First-principles data

Formula  Space group  System  Functional  Average volume per atom [Å³ per atom]  experimental value
tetragonal Pd$_3$V$_2$  #139  -3% uniaxial strain along [110]  PET-MAD-S 1.6 (machine-learned potential)  14  -
orthorhombic CoSi$_2$  #58  -  DFT-PBEsol  13  CoSi2 (Fm-3m): volume 12.87 Å³/atom (diffraction)
orthorhombic ordered InP$_{0.2}$As$_{0.8}$  #44  -  GFN1-xTB (tight binding)  28  -
orthorhombic BMo  -  +1.6% uniaxial strain along [010]  DFT-PBEsol  10  unstrained BMo (I41/amd): volume 10.23 Å³/atom (diffraction)
orthorhombic BaLiSe$_3$Y  #63  -  DFT-r2SCAN  27  -
Hf2Mn6B  Fm-3m  -  vdW-DF2  14  -
tetragonal InPdSn$_4$  #123  -  DFT-HSE06  26  -
tetragonal Ni$_5$Pd$_2$Zn  #139  -  DFT-PBEsol  12  -